r2SCAN+U run on Sr2FeMoO6 (P21/c) finished: calculated least direct gap = 0.79 eV
r2SCANh run on FeSbO4 (I41md) finished: calculated least direct gap = 2.86 eV, density = 6.12 g/cm³; vs experiment: FeSbO4 (rutile, P42/mnm): density = 6 g/cm³ (powder)
r2SCAN0 run on K3AlF6 (Fm-3m) finished: calculated least direct gap = 10.07 eV, density = 2.79 g/cm³, energy above competing phases = 18 meV/atom
DFT-HSE06 run on zircon (ZrSiO4) finished: calculated least direct gap = 6.79 eV
DFT-HSE06 run on Li3B2O4F (C2/c) finished: calculated least direct gap = 8.09 eV
DFT-r2SCAN run on Co3Cr3Se8 (R-3m) finished: calculated least direct gap = 0.46 eV
DFT-HSE06 run on TlSr2Ta3O11 (P63/m) finished: calculated least direct gap = 4.56 eV, density = 8.48 g/cm³
DFT-HSE06 run on RbZn4As3 (R-3m) finished: calculated least direct gap = 0.64 eV; vs experiment: RbZn4As3 (P4/mmm): band gap = 0.58 eV (polycrystal, Arrhenius fit of intrinsic resistivity above 595 K)